| Formula | Symmetry | Theory | Volume [Å3/atom] | measured |
|---|---|---|---|---|
| Y5HfN4 | C2/m | r²SCAN | 17.3 | - |
| AgMnO4 | P21/c | r²SCAN | 13.5 | volume = 13.95 Å³/atom (diffraction) |
| ordered Hf₀.₅Zr₀.₅S₃ | Pm, monoclinic | HSE06+D3 | 19.7 | - |
| CaSc₂S₄ (calcium scandium sulfide) | Pnma, orthorhombic | r²SCAN | 20.8 | volume = 20.63 Å³/atom (diffraction) |
| IrPd₂Be₃ intermetallic | P4/mmm, tetragonal | r²SCAN | 11.1 | - |
| LaCuCdP2 | P3m1 | r²SCAN | 21.4 | - |
| Ta₁₆GaC₈As₇ | P-6m2, hexagonal | r²SCAN | 14.2 | - |
| SrMg5 | Pmma | r²SCAN | 28.1 | - |